Compound  Space group  Case  Theory  Remark  Result  experimental value
SnIn2Ag9  P2/m  -  GGA-PBEsol  doubtful: the k-mesh, or the interpolation on it, may be too coarse  lattice constant a 5.856 Å; lattice constant b 4.184 Å; lattice constant c 9.217 Å  -
CoCeCaO4  Aem2  -  GGA-PBEsol  -  net moment 0.1 μB per atom  -
NbTaLu2O8  Immm  +1.2% uniaxial strain along [001]  GGA-PBE  -  theoretical band gap 2.3 eV  -
SnInSr  Pnma  -  PBE+D3(BJ)  -  volume 30 Å³ per atom  -
ZnMgO2  Ima2  -  rigid-ion Morse (force field)  -  volume 12 Å³ per atom  -
NiFeO2  P4/mmm  -  MACE-MPA-0 (machine-learned potential)  -  shear modulus (Hill average) 69.65 GPa; Young's modulus (Hill average) 187.0 GPa; elastic constant C11 291.4 GPa; elastic constant C12 140.3 GPa; elastic constant C13 159.6 GPa; elastic constant C33 275.8 GPa  -
LiBSiS4  I-4  -  SevenNet-l3i5 (machine-learned potential)  -  elastic constant C44 34.94 GPa; Poisson's ratio (Hill average) 0.256; longitudinal speed of sound in a polycrystal 5.838 km/s; transverse speed of sound in a polycrystal 3.342 km/s; elastic Debye temperature 417.4 K  -
VTaTi2O8  Pmm2  +3% shear strain between [100] and [001]  GGA-PBEsol  -  net moment 0.1 μB per atom  -
Cd6SSe5  Cm  -  GGA-PBEsol  doubtful: it includes the strain energy of another functional's geometry  energy of formation -0.6 eV per atom  -
Zn3GeO4  R3m  -  LDA  doubtful: the gap is so narrow that the bands may be inverted  hole mass (harmonic mean over directions) 2.053 m_e  -
fcc Er  -  -0.8% uniaxial strain along [001]  GGA-PBEsol  -  net moment 2.2 μB per atom  unstrained Er (hcp): saturation moment per atom 9.1 μB (0 K, easy axis 30 degrees from c)
WNbC2  Pmm2  on the lattice of WVC2  r²SCAN  -  theoretical band gap 0.0 eV  -
Pb3HgMgTe5  R3m  at 6 GPa  GGA-PBE  -  volume 29 Å³ per atom  -
1T-PtSe2  P-3m1  -  optB88-vdW  doubtful: it relaxed to a cell whose proportions differ from the given one's by over 8%  density of states within about 0.2 eV of the Fermi level 0.179 states/eV per atom  -
high quartz (SiO2)  -  +0.8% biaxial strain in the (11-20) plane  MACE-MPA-0 (machine-learned potential)  -  volume 14 Å³ per atom  unstrained SiO2 (P6222): volume 13.23 Å³/atom (diffraction)
C3Si5  P3m1  -  PET-OMAD-S (machine-learned potential)  -  volume 12 Å³ per atom  -
C49 HfSi2  Cmcm  -  r²SCAN  -  energy of formation -0.6 eV per atom  -
AlN  P63/mmc  +1.5% uniaxial strain along [11-20]  PET-MAD-S 1.6 (machine-learned potential)  without LO-TO splitting  top optical phonon 780 cm⁻¹  AlN (F-43m): highest zone-centre phonon 646 cm⁻¹ (film, infrared spectroscopic ellipsometry)
Nb2O5  P2/m  -2% uniaxial strain along [010]  r²SCAN  -  lattice constant a 3.865 Å; lattice constant b 3.775 Å; lattice constant c 6.713 Å; density 4.621 g/cm³; mean distance to the nearest neighbour 1.904 Å; shortest distance from O to its first shell of neighbours 1.903 Å  Nb2O5 (P2/m): a = 21.08, b = 3.83, c = 19.33 Å (298 K, powder X-ray diffraction, on the paper's own axes); unstrained Nb2O5 (H-Nb2O5, P2/m): density 4.55 g/cm³
Al4TeSe2S  -  sheet, +1.5% biaxial strain in its plane  HSE06@PBE  -  theoretical band gap 2.4 eV  -
GaAlAsSb  Pm  -  LAK  -  mean electron mass 0.10 electron masses  -
Zr2SrBaO6  Pmm2  -1% uniaxial strain along [100]  GGA-PBEsol  -  longest distance from Sr to its first shell of neighbours 3.169 Å; mean transverse strain 0.252 %  -
rock-salt HfN  -  at 8 GPa  MS2  without LO-TO splitting  top optical phonon 537 cm⁻¹  -
Ho3Fe4Ge4  Immm  -  GGA-PBE  -  volume 17 Å³ per atom  -